Calculated properties

ThCr2Si2-type LaCo2Si2 (space group I4/mmm) by DFT-r2SCAN => E_form -0.65 eV atom⁻¹
tetragonal lead bismuth niobate by r2SCAN+rVV10 => cell volume per atom 13.4 Å3/atom; vs experiment: volume 13.78 Å³/atom (diffraction)
Sb8Se3S9 (space group P-1) by HSE06+D3 => computed Eg 1.63 eV
tetragonal AgZn2InTe4 (space group I-42m) by HSEsol => computed Eg 1.49 eV
orthorhombic CaCrO4·H2O (space group Pbca) by PBE0 => E_form -1.81 eV atom⁻¹
trigonal NiAgSn2 (01-12) surface (space group P-3m1), treated as non-magnetic by DFT-r2SCAN => surface energy per unit area 0.99 J m-2
Cd2SnSiAs4 (space group I-4), Hg on Sn's site by r2SCAN+rVV10, against HSE06's band edges => acceptor transition level relative to the valence band maximum 0.06 eV, ionization energy of the deepest defect level, measured from the nearer band edge 0.35 eV, defect emission peak energy 0.47 eV, classical capture barrier 0.56 eV
cubic Nd3Au3Sb4 (110) surface (space group I-43d), alternative slab cut by r2SCAN+rVV10 (remark: may be polar) => surface energy per unit area 1.22 J m-2
Hf2TcPd (space group Fm-3m) by r2SCAN+rVV10 => B0 187 GPa
LiGdO2 (space group Pnma) by DFT-r2SCAN (remark: without LO-TO splitting) => highest Γ-point phonon frequency 662 cm⁻¹
hexagonal CeAuGe (10-12) surface (space group P63mc) by DFT-r2SCAN => surface energy per unit area 1.07 J m-2
monoclinic Ag2CdSiTe3Se (space group Cm) by r2SCAN+rVV10 => cell volume per atom 29.5 Å3/atom
tetragonal Ti2WIn (space group P4/mmm) by r2SCAN+rVV10 => B0 150 GPa
monoclinic Ba2Ca(BO3)2 (space group C2/m) by DFT-r2SCAN => cell volume per atom 13.8 Å3/atom; vs experiment: volume 13.76 Å³/atom (diffraction)
SrCaU2O8 (space group R-3m) by DFT-r2SCAN => cell volume per atom 13.2 Å3/atom
rhombohedral MgMnTe2 (space group R3m) by r2SCAN+rVV10 => E_form -0.78 eV atom⁻¹